Within HSE06, a neutral vacancy on the N sublattice (site 6 of 8) in SnGe2Si3N8 (Pm, #6) (periodic cell with 28 atoms) (remark: doubtful: the run may have ended in a false, metastable or unconverged electronic or spin state) is found to have a computed largest gap near EF of 1.177 eV, a computed HOMO-LUMO gap of 0.000 eV, a M_tot per cell of 0.000 Bohr magnetons and a maximum spin magnetic moment on a single atom of 0.000 Bohr magnetons.
Li substituting for Al in wurtzite AlN (P63mc) (1 in 36) was studied in HISS, where its computed largest gap near EF equals 4.070 eV, its computed HOMO-LUMO gap equals 0.000 eV, its M_tot per cell equals 2 Bohr magnetons and its maximum spin magnetic moment on a single atom equals 0.627 Bohr magnetons. Experimentally, undoped AlN (P63mc) has a band gap of 6.02 eV.
Ir substituting for Ga in InGaZnO4 (R3m) (1 in 4) was studied in DSH (remark: doubtful), where its computed largest gap near EF equals 2.764 eV. As measured, undoped InGaZnO4 (R-3m) has a band gap of 3.5 eV (single crystal).
Within r2SCANh, a Na atom occupying a Ba lattice site in CoBaSO (P21/m, #11) (site fraction 1/8) is found to have a computed largest gap near EF of 1.327 eV, a computed HOMO-LUMO gap of 1.327 eV, a M_tot per cell of 1 Bohr magnetons and a maximum spin magnetic moment on a single atom of 2.724 Bohr magnetons. As measured, undoped CoBaSO (Cmcm) has a band gap of 1.3 eV (single crystal, 295 K, optical conductivity from reflectance).